Computed values

Formula	Symmetry	Functional	Remark	Result	measured
InLiSe2	No. 166	G0W0 with the Wannier-Mott model (from r2SCAN)	estimated for the indirect exciton, with the direct one at 2.21 eV, and with the binding by the Wannier-Mott model	theoretical optical gap by G0W0 and the Bethe-Salpeter equation 1.93 eV	InLiSe2 (Pna21): band gap = 2.83 eV (300 K, UV-vis-NIR transmission)
Sc2SrBa2O6	No. 139	G0W0 with the Bethe-Salpeter equation (from r2SCAN)	-	theoretical optical gap by G0W0 and the Bethe-Salpeter equation 3.95 eV; energy of the lowest direct exciton by G0W0 and the Bethe-Salpeter equation 3.95 eV; theoretical binding energy of the exciton that the optical gap counts 0.61 eV	-